Calculations on a (0001) surface slab of Mn3Sn (ca. 8 Å thick, outermost manganese exchanged for nickel) with vdW-DF-C09 yield a magnetic moment of 1.14 μ_B/atom.
With LDA, we obtain for a sheet of VSn2S6 (space group C2/m) (1 layer) a magnetic moment of 0.11 μ_B/atom.
Calculations on Fe6SnBi (space group P-6m2, #187) with PBE yield a magnetic moment of 1.79 μ_B/atom.
With r2SCAN, we obtain for the Fe2Ni(100) surface (space group C2/m, #12) (12.3 Å thick) a magnetic moment of 2.09 μ_B/atom.
Calculations on the FePd(11-20) surface (space group R-3m, #166) (9.3 Å thick) with optB88-vdW yield a magnetic moment of 1.60 μ_B/atom.
With PBEsol, we obtain for the PtCoO2 delafossite(11-20) surface (8.4 Å thick) a magnetic moment of 0.15 μ_B/atom.
Calculations on Na2NiGaF7 (space group Imma, #74) with optB88-vdW (remark: not the ground state) yield a magnetic moment of 0.18 μ_B/atom.
Experimentally, CoFe2O4 (Fd-3m) has a saturation moment per atom of 0.5635 μB (cubic spinel, 5 K, magnetometry). With PBEsol, we obtain for CoFe2O4 (space group Fd-3m, #227) a magnetic moment of 0.71 μ_B/atom.
With PBE, we obtain for the L10 NiPt(110) surface (space group P4/mmm, #123) (3.8 Å thick) a magnetic moment of 0.65 μ_B/atom.
Calculations on VNbO4 (space group I4_1md, #109) with PBEsol yield a magnetic moment of 0.33 μ_B/atom.
Calculations on H4FeMnO4 (space group P2/m, #10) with HSE06 (remark: not the ground state) yield a magnetic moment of 0.90 μ_B/atom.
Calculations on the (111) surface of Co (space group Fm-3m) (16.1 Å film) with WC yield a magnetic moment of 1.64 μ_B/atom.
Calculations on the Fe3Ni2(110) surface (space group C2/m, #12) (11.2 Å thick) with PBEsol yield a magnetic moment of 1.75 μ_B/atom.
Calculations on the CoAgAl2(110) surface (space group P4/mmm, #123) (4.0 Å thick) with LDA yield a magnetic moment of 0.04 μ_B/atom.
With LDA, we obtain for L10 MnGa a magnetic moment of 1.29 μ_B/atom.
Calculations on Li2CoTiO4 (space group C2/m, #12) with HSE06 yield a magnetic moment of 0.38 μ_B/atom.
With PBEsol, we obtain for the MnZnSe2(10-10) surface (space group P-3m1, #164) (9.8 Å thick) a magnetic moment of 1.20 μ_B/atom.
Calculations on L10 PdNi with PBEsol yield a magnetic moment of 0.53 μ_B/atom.
Calculations on the (0001) surface of C40 VSi2 (space group P6422) (10.6 Å film) with PBEsol yield a magnetic moment of 0.19 μ_B/atom.
Calculations on Hf2MnAs2 (space group Cm, #8) with LDA yield a magnetic moment of 0.42 μ_B/atom.
With rev-vdW-DF2, we obtain for CoNiI4 (space group C2/m, #12) a magnetic moment of 0.46 μ_B/atom.
Calculations on the NiAs-type CrSb(11-20) surface (6.0 Å thick) with LDA yield a magnetic moment of 1.48 μ_B/atom.
With PBE, we obtain for Sr2MnSnO6 (space group P-3m1, #164) a magnetic moment of 0.30 μ_B/atom.
With PBE, we obtain for the Fe3Ge(111) surface (space group Pm-3m, #221) (6.2 Å thick) a magnetic moment of 1.67 μ_B/atom.
With PBE, we obtain for Fe4Pt4Ni3Pd (space group P1, #1) a magnetic moment of 1.29 μ_B/atom.
Calculations on the B2 SiCo(110) surface (13.8 Å thick) with PBE yield a magnetic moment of 0.25 μ_B/atom.
With PW91, we obtain for the Fe2Mn(0001) surface (space group P-3m1, #164) (6.0 Å thick) (remark: not the ground state; doubtful) a magnetic moment of 0.00 μ_B/atom.
With PBEsol, we obtain for the TiMn2Sn(100) surface (space group Ama2, #40) (6.6 Å thick) a magnetic moment of 0.79 μ_B/atom.
With r2SCAN, we obtain for BiCrS2Br2 (space group Pmm2, #25) a magnetic moment of 0.50 μ_B/atom.
Calculations on the L10 PtFe(110) surface (7.6 Å thick) with PBEsol yield a magnetic moment of 1.70 μ_B/atom.
With r2SCAN, we obtain for HfTaTiRuO8 (space group P-1, #2) a magnetic moment of 0.08 μ_B/atom.
With PBE, we obtain for a (001) surface slab of Ru2Al3 (ca. 7 Å thick, outermost aluminum exchanged for cobalt) a magnetic moment of 1.16 μ_B/atom.